Computed values

According to DFT (r2SCAN), tetragonal NaCuGa2Te4 (sodium copper gallium telluride) in I-42m has a calculated least direct gap of 0.22 eV.

At the hybrid DFT (HSE06) level, hexagonal BP (boron monophosphide) in P63mc shows a calculated least direct gap of 4.01 eV, a density of 3.00 g/cm³ and an energy above competing phases of -300 meV/atom. Experiment gives BP (F-43m) a smallest direct gap of 4.25 eV (film, photo- and electroreflectance) and a density of 2.9 g/cm³.

At the hybrid DFT (HSE06) level, monoclinic RbBiSb (rubidium bismuth antimonide) in C2/m shows a calculated least direct gap of 0.86 eV and a calculated band gap with spin-orbit coupling of 0.30 eV.

According to hybrid DFT (HSE06), triclinic AgZnSi3AsP4 in P1 has a calculated least direct gap of 1.97 eV and a calculated band gap with spin-orbit coupling of 1.71 eV.

According to hybrid DFT (HSE06), trigonal ordered Mg2.5Zn0.5Sb2 in P3m1 has a calculated least direct gap of 1.30 eV.

At the hybrid DFT (HSE06) level, monoclinic Gd4Al4O11 (gadolinium aluminum oxide) in Pm shows a calculated least direct gap of 2.51 eV.

At the hybrid DFT (HSE06) level, ScGaS3 in Cc shows a calculated least direct gap of 3.22 eV.

At the hybrid DFT (HSE06) level, BeGeAs2 in I-42d shows a calculated least direct gap of 1.71 eV.

According to DFT (r2SCAN), tetragonal BeAl2SiN4 in I-42m has a calculated least direct gap of 4.04 eV.

At the r2SCANh level, triclinic Na2CaMg3Al2S8 in P1 shows a calculated least direct gap of 4.74 eV, a density of 2.05 g/cm³ and an energy above competing phases of 55 meV/atom.

According to r2SCAN+rVV10, tetragonal SiSe4 in I-42d has a calculated least direct gap of 1.51 eV.

According to hybrid DFT (HSE06), monoclinic Zn2Sn2Sb3P in C2 has a calculated least direct gap of 0.64 eV and a calculated band gap with spin-orbit coupling of 0.48 eV.

According to r2SCAN+D4, trigonal Ge(SeO4)2 in P-3 has a calculated least direct gap of 3.21 eV and a calculated band gap with spin-orbit coupling of 2.94 eV.

According to hybrid DFT (HSE06), tetragonal Cd5OS4 in I-4m2 has a calculated least direct gap of 1.74 eV and a calculated band gap with spin-orbit coupling of 1.72 eV.

According to HSEsol, orthorhombic YAgSnTe3 (yttrium silver tin telluride) in Imm2 has a calculated least direct gap of 1.34 eV, a calculated band gap with spin-orbit coupling of 0.82 eV, a density of 6.60 g/cm³ and an energy above competing phases of 65 meV/atom.

According to HSE06+D3, PbPTe3 in R-3 has a calculated least direct gap of 1.32 eV, a density of 6.60 g/cm³ and an energy above competing phases of 93 meV/atom. In experiments on PbPTe3 (phase not stated), the density is 6.73 g/cm³.

According to hybrid DFT (HSE06), trigonal ZnGeTe2 in P3m1 has a calculated least direct gap of 1.92 eV.

According to hybrid DFT (HSE06), tetragonal ZnBiSb (zinc bismuth antimonide) in P41212 has a calculated least direct gap of 1.14 eV.

According to hybrid DFT (HSE06), LiInSe2 in Pna21 has a calculated least direct gap of 2.66 eV. In the lab, it shows a band gap of 2.85 eV.

According to hybrid DFT (HSE06), tetragonal Rb2TiTe5 (rubidium titanium telluride) in I4/mcm has a calculated least direct gap of 1.37 eV.

At the hybrid DFT (HSE06) level, PmCu2BS4 in I-42m (remark: 4f levels left out) shows a calculated least direct gap of 1.09 eV.

At the DFT (r2SCAN) level, NaMgAlAs2 in P2/m shows a calculated least direct gap of 1.56 eV.

According to hybrid DFT (HSE06), monoclinic TlSb2I3 in C2/m has a calculated least direct gap of 0.78 eV.

At the PBE0 level, ThHf2O6 in C2/m shows a calculated least direct gap of 7.45 eV, a calculated band gap with spin-orbit coupling of 7.23 eV, a density of 8.70 g/cm³ and an energy above competing phases of 51 meV/atom.